With rev-vdW-DF2, we obtain for a free-standing 2D crystal of brucite-type H2CoO2 (2-layer-thick film) a work function of 2.24 eV.
Calculations on a (010)-oriented surface of NbTiGe2 [Cmmm] (d_slab = 4.8 Å) with DFT-PBE yield a work function of 3.78 eV.
With DFT (LDA), we obtain for a (110)-oriented surface of B2 AlNi (d_slab = 10.2 Å) a work function of 4.79 eV. Experiment gives the (110) surface of AlNi (Pm-3m) a work function of 4.81 eV (CsCl structure (B2), (110) face, photoemission low-energy cutoff).
With DFT (r2SCAN), we obtain for a (100)-oriented surface of PtNiAl2 [I4/mmm] (d_slab = 6.2 Å) a work function of 4.89 eV.
Calculations on a (100)-oriented surface of ordered Si1.5Ge0.5C [I-4m2] (d_slab = 6.6 Å) with DFT-PBE yield a work function of 4.40 eV.
Calculations on a sheet of SnCuO2 [P4mm] (2 layers) with r2SCAN+SOC yield a work function of 5.18 eV.
With DFT-PBEsol, we obtain for a (001)-oriented surface of Ir (d_slab = 21.1 Å) a work function of 5.67 eV. Measurements on it find a work function of 5.67 eV (fcc, single crystal, (001) face).
With revPBE, we obtain for a (11-20)-oriented surface of ordered Hf0.5Zr0.5N [P-6m2] (d_slab = 7.9 Å) a work function of 3.14 eV.
Calculations on a free-standing 2D crystal of PbSnO2 [P4mm] (4-layer-thick film) with DFT (LDA) (remark: doubtful) yield a work function of 2.40 eV.
Calculations on the (100) surface of PtPdSi [I-4m2] (10.1 Å film) with vdW-DF-cx yield a work function of 5.08 eV.
Calculations on a free-standing 2D crystal of Hf2ZrNb2S10 with DFT-PBEsol yield a work function of 5.73 eV.
With DFT-PBE, we obtain for the (0001) surface of LiIn2 [P-3m1] (14.4 Å film) (remark: doubtful: the k-mesh, or the interpolation on it, may be too coarse) a work function of 4.21 eV.
Calculations on a neutral vacancy on the Se sublattice (V_Se) (next to 2 Hf and 1 Ta) in a sheet of HfZrTaSe6 (calculated in a cell of 27 atoms) with DFT-PBE yield a work function of 4.85 eV.
Calculations on a (100)-oriented surface of SrPd2Ge2 [I4/mmm] (d_slab = 8.7 Å) with DFT (LDA) yield a work function of 4.10 eV.
With PBE+D3(BJ), we obtain for a sheet of PdTa2S4Se2 [C2/m] (1 layer) a work function of 5.51 eV.
Calculations on a (10-11)-oriented surface of trigonal Te [P3121] (d_slab = 19.2 Å) with WC yield a work function of 4.73 eV. Measurements on Te (P3121) find a work function of 4.7 eV (contact potential).
Calculations on a (001) film of TiSi2 (about 8 Å thick, with Ta for the outermost Ti) with DFT (LDA) yield a work function of 4.42 eV.
With DFT (LDA), we obtain for a (11-20)-oriented surface of NbVN2 [P-6m2] (d_slab = 8.6 Å) a work function of 4.25 eV.
Calculations on a (110) slab of AgCuAl2 (ca. 8 Å thick) with DFT-PBEsol yield a work function of 4.41 eV.
Calculations on a (11-20)-oriented surface of AuSbTe2 [R3m] (d_slab = 8.3 Å) with PBE+D3(BJ) yield a work function of 5.04 eV.
With DFT-PBEsol, we obtain for a (001)-oriented surface of marcasite CrSb2 (d_slab = 6.3 Å) a work function of 4.24 eV.
Calculations on a (11-20)-oriented surface of TaCrC2 [P-6m2] (d_slab = 7.2 Å) with PW91 (remark: doubtful) yield a work function of 3.63 eV.
With rev-vdW-DF2, we obtain for neutral antisite Bi on the Sb sublattice (Bi_Sb) in a sheet of GeBiSbSe4 (calculated in a cell of 28 atoms) (remark: doubtful) a work function of 4.97 eV.
Calculations on a (110)-oriented surface of Nb (d_slab = 6.9 Å) with DFT-PBE yield a work function of 4.67 eV. As measured, it has a work function of 4.33 eV ((110) face, photoelectric).